Simulation summary

MoSi2-type Cr2Al by PET-OMat-S (machine-learned potential) => volume 13 Å³/atom
CoCu2(311) surface in Fm-3m, no. 225, 8.2 Å film by GGA-PBEsol (remark: doubtful: the cells may differ in a second way, such as a distortion that only some of them made, so their differences needn't come from the stated change) => work function 4.4 eV
SrCu2As2 in I4/mmm, (100) surface, 8.3 Å film by r²SCAN => theoretical energy band gap 0.0 eV; vs experiment: bulk SrCu2As2 (I4/mmm): band gap = 0 eV (a metal, no gap)
In2GaAs2Sb in P3m1, no. 156 by GGA-PBE => DOS near EF (about ±0.2 eV) 0.075 states/eV per atom
ZrSnS4 in P2/m, sheet, 1 layer by r2SCAN+D3(BJ) => theoretical energy band gap 0.7 eV
ZrSe2, ultrathin sheet by PBE+SOC => E_vac − E_VBM 5.3 eV
CsK2RbI2Br2 in I-4m2, no. 119, neutral Cs-on-K antisite (Cs_K) (next to 2 Br and 4 I), 32-atom cell, from the pure elements by GGA-PBE => E_form -0.1 eV
Mg2TiGeO6 in R3, no. 146, substitutional Ga on the Ge site (Ga_Ge), 1 in 4 by GGA-PBE => total spin moment per cell 1 μB, max. atomic spin moment ms 0.098 μB
MgCdSn2Si4O12 in C2 by MACE-MPA-0 (machine-learned potential) => incompressibility 95 GPa
MoReS4 in Pmma, no. 51, ultrathin sheet, 3 layers by PBE+D3(BJ) => DOS near EF (about ±0.2 eV) 0.470 states/eV per atom
HfZrSi2O8 in P-4m2, N substituting for O (site 1 of 4), 12.5% N by r²SCAN (remark: doubtful) => max. atomic spin moment ms 0.579 μB
W2Mo2SeTe7 in Pm, no. 6, neutral W vacancy (V_W) (next to 2 Se, 4 Te and 2 W), 24-atom cell, from the pure elements by r2SCAN+rVV10 => E_form 2.2 eV